DFT results

When Na2SbAs4P (I-4) is calculated with r2SCAN+rVV10, the volume is 26.1 Å³ per atom.

When orthorhombic Sr3Pt4As4 (Immm, #71) is calculated with r2SCAN, the volume is 21.8 Å³ per atom.

We ran r2SCAN+rVV10 on PdAg2 (P4/mmm) and found that its volume is 16.1 Å³ per atom.

When monoclinic AgCdGaTe3 (Cm, #8) is calculated with r2SCAN, the volume is 32.2 Å³ per atom.

We ran r2SCAN+rVV10 on zinc-blende InBi and found that its volume is 37.8 Å³ per atom. Experiment gives InBi (P4/nmm) a volume of 29.88 Å³/atom (diffraction).

When tetragonal AcMg9Ag2 (I41/amd, #141) is calculated with r2SCAN, the volume is 23.1 Å³ per atom.

We ran r2SCAN+rVV10 on triclinic Ge(OH)Br (P-1, #2) and found that its volume is 17.7 Å³ per atom.

We ran HSE06 on monoclinic CdSb2S4 (C2/m, #12) and found that its volume is 26.8 Å³ per atom.